With PBEsol, we obtain for tetragonal platinous sulfide (biaxially strained by -4.5% in the (100) plane, cell otherwise fixed) (remark: without LO-TO splitting) a top optical phonon of 563 cm⁻¹. Calculations on La2Zn2AsSbO2 in P4mm (+2.4% biaxial strain in the (001) plane, other dimensions held) with HSE06 (remark: without LO-TO splitting) yield a top optical phonon of 392 cm⁻¹. Calculations on ILaO4Sb2 in P4/mmm with MACE-MPA-0 (machine-learned potential) (remark: without LO-TO splitting) yield a top optical phonon of 481 cm⁻¹. Calculations on Br5Cs2ITi in I4mm with PET-MAD-S 1.6 (machine-learned potential) (remark: without LO-TO splitting) yield a top optical phonon of 244 cm⁻¹. With r2SCAN, we obtain for As3B5N2 in R3m (remark: without LO-TO splitting) a top optical phonon of 1003 cm⁻¹. With PBEsol, we obtain for HfMgPtRu in F-43m (remark: without LO-TO splitting) a top optical phonon of 302 cm⁻¹. With HISS, we obtain for cubic perovskite strontium ferrate(IV) (ε_[001] = +3%, uniaxial) (remark: without LO-TO splitting) a top optical phonon of 561 cm⁻¹. Experimentally, unstrained SrFeO3 (cubic perovskite, Pm-3m) has a highest zone-centre phonon of 559 cm⁻¹ (300 K, far-infrared ellipsometry). Calculations on GeN4SnZn2 in I-4 with r2SCAN (remark: without LO-TO splitting) yield a top optical phonon of 720 cm⁻¹. Calculations on CsCl-type RuTi (applied [001]–[110] shear of +2.25%) with HSE06 (remark: without LO-TO splitting) yield a top optical phonon of 238 cm⁻¹. Calculations on AuCl2K in P6_3/mmc with PET-MAD-S 1.6 (machine-learned potential) (remark: without LO-TO splitting) yield a top optical phonon of 355 cm⁻¹. Calculations on FrCs4HBr4 in I4/m (+3% uniaxial strain along [100], other dimensions held) with HSE06 (remark: without LO-TO splitting) yield a top optical phonon of 364 cm⁻¹. Calculations on Al2Au3PdZr2 in P3m1 with MACE-MPA-0 (machine-learned potential) (remark: without LO-TO splitting) yield a top optical phonon of 273 cm⁻¹.